Simulation summary

Sb1 Se1 Th1 (space group No. 129) was studied in DFT (PBEsol), where its single-crystal elastic constant C33 equals 155.1 GPa, its single-crystal elastic constant C44 equals 38.25 GPa, its polycrystalline Poisson's ratio ν (Hill average) equals 0.301, its longitudinal sound velocity v_l (polycrystalline) equals 3.902 km/s, its S-wave velocity of the polycrystalline material equals 2.082 km/s and its Debye temperature Θ_D from the average sound velocity equals 234.4 K. Within PBE+D3(BJ), a nanosheet of Al1 Cd1 In1 S4 is found to have a calculated VBM–CBM gap of 0.94 eV. villiaumite (NaF) (under biaxial strain of +1% in the (001) plane) was studied in HSE06@PBE, where its calculated smallest valence-to-conduction band gap at the same k-point equals 8.631 eV. Experiment gives unstrained NaF (Fm-3m) a band gap of 11.5 eV. Within PBE+D2, Al4TeSe2S (space group P3m1) (+1.5% biaxial strain in the (0001) plane, other dimensions held) is found to have an energy relative to the unstrained structure of 4.153 meV/atom and an average in-plane stress (σ_xx + σ_yy)/2 (tensile > 0) of 1.707 GPa. Within DFT (PBE), Cr4 Fe2 Ga6 Sm1 (space group No. 71) is found to have a cell parameter a of 5.015 Å, a unit-cell parameter b of 8.716 Å and a unit-cell parameter c of 8.828 Å. Hf1 Mo1 N2 (space group No. 164) was studied in DFT (PBE), where its single-crystal elastic constant C13 equals 177.0 GPa, its single-crystal elastic constant C33 equals 683.6 GPa, its single-crystal elastic constant C44 equals 220.7 GPa, its polycrystalline Poisson's ratio ν (Hill average) equals 0.228, its longitudinal sound velocity v_l (polycrystalline) equals 6.900 km/s and its S-wave velocity of the polycrystalline material equals 4.097 km/s. Ge1 Si1 (space group No. 194) was studied in r2SCAN meta-GGA, where its near-Fermi-level density of states (DOS, window half-width ≈ 0.2 eV) equals 0.336 states/eV per atom, its mean carrier speed at the Fermi energy equals 11.83 10⁵ m/s and its energy difference ΔE with respect to the P3m1 phase equals 446.5 meV/atom. Within optB88-vdW, As2 Cl2 Nb1 Sb1 (space group No. 187) is found to have a volume of 22.6 Å³/atom. Br1 Fe1 I1 (space group No. 160) was studied in rev-vdW-DF2, where its ρ_calc equals 5.352 g/cm3, its ⟨d_NN⟩ equals 2.683 Å, its cell parameter a equals 3.827 Å, its unit-cell parameter c equals 19.27 Å and its mean distance d_avg of the 6 nearest atoms from the Fe site equals 2.706 Å. HfTiO4 (space group Pmmm) (+2% biaxial strain in the (001) plane) was studied in DFT (PBEsol), where its calculated VBM–CBM gap equals 1.84 eV. In experiments on HfTiO4 (orthorhombic, Pbcn), the optical gap is 3.42 eV (film, as deposited, indirect allowed transition, XPS Hf:Ti 0.48:0.52, optical absorption). Within DFT (PBE), K1 S2 Sn1 (space group No. 166) (uniaxial strain ∥ [0001]: +3%, transverse dimensions constant) is found to have a near-Fermi-level density of states (DOS, window half-width ≈ 0.2 eV) of 0.746 states/eV per atom, a mean carrier speed at the Fermi energy of 2.494 10⁵ m/s, an energy relative to the unstrained structure of 4.642 meV/atom and a longitudinal stress in uniaxial tension (+) or compression (−) of 1.836 GPa. ferroelectric LiNbO3 (space group No. 161) (under 3 GPa) was studied in DFT-LDA (remark: doubtful), where its hole effective mass (harmonic mean over directions) equals 1.760 m0. Within SevenNet-l3i5 (machine-learned potential), F6 Fe2 Li1 Na1 (space group No. 38) (remark: doubtful: it relaxed to a cell whose proportions differ from the given one's by over 8%) is found to have a volume of 12.0 Å³/atom. InSb-I (uniaxial strain ∥ [111]: +1%, transverse dimensions constant) was studied in PET-MAD-S 1.6 (machine-learned potential), where its lowest optical-branch frequency at the BZ center (negative for an imaginary mode) equals 171.7 cm-1. CrCoB2 (space group Amm2) was studied in PET-OMat-S (machine-learned potential), where its ΔE_f equals -0.37 eV per atom. Within r2SCAN meta-GGA, Ni1 Pt2 Ru1 (space group No. 123) is found to have a magnetic moment per atom of 0.48 μB/atom.